Computed values

hexagonal TiMoMgC (P6$_{3}$mc); DFT-HSE06; theoretical E$_{gap}$: 0.00 eV
cubic La$_{3}$Ag$_{3}$Sb$_{4}$ (I$\bar{4}$3d); DFT-HSE06; theoretical E$_{gap}$: 0.82 eV
tetragonal Cu$_{2}$ZnGaTe$_{4}$ (I$\bar{4}$), -0.5% [100] uniaxial strain; DFT-HSE06; theoretical E$_{gap}$: 0.00 eV
rhombohedral La$_{4}$Ti$_{3}$O$_{12}$ (R$\bar{3}$), (0001)-plane biaxial strain: +1.6%; DFT-HSE06; theoretical E$_{gap}$: 4.37 eV; vs observed: La4Ti3O12 (R-3): optical gap = 3.9 eV (at an unstated temperature, from a diffuse-reflectance Tauc plot, on a powder)